Calculated properties

Crystal	Symmetry	Case	Method	Result	expt.
orthorhombic CdInSbTe	Pmn21	(010) slab, against: water	HSE06, as a correction to r²SCAN+rVV10	ionisation potential at the HSE06 level 5.01 eV; electron affinity (EA) from the HSE06 hybrid functional 3.97 eV	-
monoclinic ZnBeSi2N4	Pc	(100) slab	r²SCAN	surface energy 2.31 J/m2	-
BaSBr	Immm	-	r²SCAN	mass per unit volume 3.88 g/cm³; formation energy with respect to competing phases 17 meV/atom; cohesive energy (E_coh) 4.20 eV atom⁻¹	-
monoclinic YAg3P2S8	C2/c	-	r²SCAN+rVV10	total magnetic moment per atom 0.00 μB per atom	-
MgPd	P4/mmm	-	r²SCAN	mass per unit volume 6.93 g/cm³; cohesive energy (E_coh) 3.62 eV atom⁻¹; electronic density of states at the Fermi level N(E_F) 0.322 per eV per atom	-
tetragonal Zr4NiIr	I422	-	r²SCAN	mass per unit volume 8.86 g/cm³; formation energy with respect to competing phases 18 meV/atom; cohesive energy (E_coh) 6.27 eV atom⁻¹; electronic density of states at the Fermi level N(E_F) 1.20 per eV per atom	-
monoclinic Pb4Sn11TaTe16	Cm	(111) slab	r²SCAN+rVV10	surface energy 0.37 J/m2	-
hexagonal YRu3Si2	P6/mmm	(11-21) slab	PBEsol	vacuum work function 4.74 eV	-
orthorhombic Mn6Co5Ga	Cmmm	(010) slab	RPBE	energy of oxygen adsorption with the revised Perdew–Burke–Ernzerhof (RPBE) functional -0.86 eV; energy of carbon adsorption with the revised Perdew–Burke–Ernzerhof (RPBE) functional 1.20 eV; RPBE adsorption energy difference E_ads(C) − E_ads(O) 2.06 eV	-
trigonal Sn2As2Te5	P-3m1	-	HSE06	theoretical min. direct gap 0.27 eV	-
ε-Ag3Sn	-	(001) slab	r²SCAN	surface energy 0.68 J/m2	-
La3SnO6	R-3	(0001) surface	r²SCAN	surface energy 0.55 J/m2	-
tetragonal Sr2ZnGe2O7	P-421m	-	HSE06	cell volume per atom 14.9 Å3/atom	volume = 14.75 Å³/atom (diffraction)
SrCrO4	I41/a	-	r²SCAN+U	elastic shear modulus 32 GPa; elastic modulus (E) 85 GPa	-
thortveitite-type In2Ge2O7	-	(132) slab	r²SCAN	surface energy 1.18 J/m2	-
Ba2InO3F	P4/nmm	-	HSE06	theoretical VBM–CBM gap 3.71 eV	band gap = 4.28 eV (powder, diffuse reflectance)